{"formula": "SnGe3Si2N8", "sg": "Pm", "case": "Ga substituting for Si (site 1 of 2), 1 in 4", "xc": "DFT-PBEsol", "remark": "doubtful: the moment doesn't fit the electron count, so bands are partly filled on this k-mesh", "net magnetic moment of the simulation cell (spin only) [μ_B]": 0.669, "maximum site-projected spin moment [μ_B]": 0.191}
{"formula": "Sb4SeSTe4", "sg": "P1, No. 1", "case": "bismuth on the tellurium site (site 1 of 4), 1-in-12 replacement", "xc": "DFT-r2SCAN", "energy of substitution [eV]": 0.42}
{"formula": "Fe-Ni-Li-Al compound FeNi2LiAl2", "sg": "Pm, No. 6", "xc": "DFT-PBE", "magnetic moment per atom [μB per atom]": 0.31}
{"formula": "β-brass (CuZn)", "sg": "Pm-3m, No. 221", "case": "(110) facet, slab thickness = 8.2 Å", "xc": "PBE+D3", "remark": "doubtful: it includes the strain energy of another functional's geometry", "surface formation energy [J/m2]": 1.75}
{"formula": "C", "sg": "R-3m, No. 166", "case": "2D slab, 3 monolayers", "observed": "C (bilayer graphene, P63/mmc): work function 4.37 eV (few layers, film, 2 layers, 300 K, scanning Kelvin probe microscopy with gold-calibrated tip)", "xc": "DFT-HSE06", "remark": "doubtful", "E_vac − EF [eV]": 4.34}
{"formula": "titanium ruthenium germanide TiRuGe", "sg": "P4/nmm, No. 129", "case": "(001) facet, slab thickness = 6.1 Å", "xc": "MACE-MPA-0 (machine-learned potential)", "surface formation energy [J/m2]": 1.20}
{"formula": "Pb2SSe", "sg": "Pmn21, No. 31", "case": "(100) facet, slab thickness = 6.4 Å", "observed": "bulk PbS0.5Se0.5 (alloy, Fm-3m): band gap 0.33 eV (300 K)", "xc": "HSEsol", "calculated energy band gap [eV]": 0.92}
{"formula": "Bi5SbTe6", "sg": "P3m1, No. 156", "case": "neutral tellurium vacancy (site 3 of 6), 36 atoms per supercell", "xc": "DFT-HSE06", "calculated E_gap (HOMO-LUMO) [eV]": 0.037}
{"formula": "Fe-Co-Pt compound Fe2CoPt", "sg": "Cmcm, No. 63", "case": "(001) facet, slab thickness = 4.1 Å", "xc": "DFT-r2SCAN", "magnetic moment per atom [μB per atom]": 2.19}
{"formula": "Ge5SnSiC5", "sg": "Pm, No. 6", "xc": "DFT-PBEsol", "DOS near EF (about ±0.4 eV) [states/eV per atom]": 0.142}
{"formula": "In2PSb", "sg": "P3m1, No. 156", "case": "(11-20) facet, slab thickness = 4.4 Å", "xc": "DFT-PBE", "ionisation energy [eV]": 5.23}
{"formula": "IrNi3GeSi3", "sg": "Pm", "case": "Ga substituting for Si (next to 2 Ge, 1 Ir and 5 Ni), 1 in 12", "xc": "DFT-r2SCAN", "remark": "doubtful: it includes the strain energy of another functional's geometry", "energy of substitution [eV]": 0.18}
{"formula": "NbWSe3Te", "sg": "Pm, No. 6", "xc": "r2SCAN+rVV10", "DOS near EF (about ±0.4 eV) [states/eV per atom]": 0.399}
{"formula": "Li4Fe4S4TeSe3", "sg": "P3m1, No. 156", "xc": "DFT (LDA)", "E_f [eV per atom]": -0.55}
{"formula": "quartz-type GeO2", "observed": "volume 13.54 Å³/atom (298 K, diffraction)", "xc": "DFT-PBEsol", "mean atomic volume [Å3/atom]": 13.6}
{"formula": "Al2PAs", "sg": "P3m1", "case": "(11-20) surface, 3.9 Å film", "xc": "DFT-PBEsol", "surface formation energy [J/m2]": 0.71}
{"formula": "SnGeSi2O8", "sg": "Immm, No. 71", "xc": "AM05", "calculated energy band gap [eV]": 2.42}
{"formula": "Ga2NP", "sg": "R3m", "xc": "DFT-PBEsol", "lattice parameter along the a axis [angstrom]": 3.510, "length of lattice vector c [angstrom]": 17.48, "theoretical density [g/cm³]": 4.926, "mean nearest-neighbour (NN) spacing [angstrom]": 2.064, "minimum nearest-neighbour distance [angstrom]": 1.952}
{"formula": "TaMoS4", "case": "Sb substituting for Mo in a sheet, 25% Sb", "xc": "DFT-PBE", "E_vac − EF [eV]": 5.80}
{"formula": "SnPt3S4Se4", "sg": "P2/m", "xc": "rVV10", "Hill-averaged shear modulus GH [GPa]": 27.67, "E_VRH [GPa]": 69.30}
{"formula": "indium iodide InI", "case": "thin film exposing the (001) face, about 12 Å thick, with thallium in place of the outermost indium", "xc": "DFT-PBEsol", "ionisation energy [eV]": 5.03}
{"formula": "Li2Mg", "sg": "Cmcm", "xc": "DFT-PBE", "E_f [eV per atom]": -0.04}
{"formula": "Ti2Ga", "sg": "P63/mmc", "case": "(10-10) surface, 11.6 Å film", "xc": "DFT-PBE", "DOS near EF (about ±0.2 eV) [states/eV per atom]": 1.488}
{"formula": "Al-Cu compound Al2Cu", "sg": "Cmcm, No. 63", "observed": "Al2Cu (I4/mcm): density 4.35 g/cm³", "xc": "DFT-PBEsol", "lattice parameter along the a axis [angstrom]": 3.763, "lattice parameter b [angstrom]": 11.66, "length of lattice vector c [angstrom]": 3.896, "theoretical density [g/cm³]": 4.566, "mean nearest-neighbour (NN) spacing [angstrom]": 2.666, "minimum nearest-neighbour distance [angstrom]": 2.659}